Computed values

Sr3Pt2 (R-3), (10-11) slab by DFT-r2SCAN => work function 2.72 eV
CsNb3O8 (Cmcm) by DFT-HSE06 => magnetic moment 0.00 μB/atom
ScMg3 (I-43m) by DFT-r2SCAN => volume 23.1 Å³/atom
MnCo7As23S (P1) by DFT-r2SCAN (remark: the magnetic order is undecided) => largest atomic moment 1.49 μB, magnetisation 0.02 T, lead of parallel spins over the best other order 3 meV per magnetic atom
Be2GeSiN4 (Pmc21), (010) surface by DFT-r2SCAN => ionization potential 6.48 eV
Re7CN2 (P3m1) by DFT-r2SCAN => shear modulus 238 GPa, Young's modulus 600 GPa
TbScBr3 (Pbam) by r2SCAN+rVV10 => mean surface energy of the equilibrium shape 0.21 J/m², share of the equilibrium shape on its main form of face 68 %, flatness of the equilibrium shape 1.02, elongation of the equilibrium shape 4.5, sphericity of the equilibrium shape 0.72, formation energy of a 5 nm particle -1.618 eV per atom
RuPdZnIn (F-43m) by r2SCAN+rVV10 => magnetic moment 0.00 μB/atom
KCuZrSe3 (Cmcm) by DFT-HSE06 => computed least direct gap 1.01 eV, computed band gap with spin-orbit coupling 0.94 eV [expt.: band gap = 0.9 eV (powder, diffuse reflectance)]
Mg3Al6Si2C8 (P21/c) by DFT-r2SCAN => formation energy -0.19 eV/atom
Ti8O15 (P-1), (1-10) surface by DFT-r2SCAN => work function 4.18 eV
Ga2AlN3 (Cmc21) by r2SCAN+rVV10 => formation energy -1.03 eV/atom
IrPt8Zn2Al (P4/mmm), (113) slab by DFT-r2SCAN (remark: on (113), O next to Al and Ir, H to Pt) => energy of H2O's fragments side by side in r2SCAN -0.87 eV
MgNiSiO4 (Imma) by r2SCAN+U => density 4.45 g/cm³, energy above competing phases 30 meV/atom
Ca21HgSn6Te28 (R-3), neutral Ca-site vacancy (V(Ca)), Ca-rich conditions by DFT-r2SCAN => formation energy 4.58 eV
ScTiSb (I4/mmm) by r2SCAN+rVV10 => volume 20.8 Å³/atom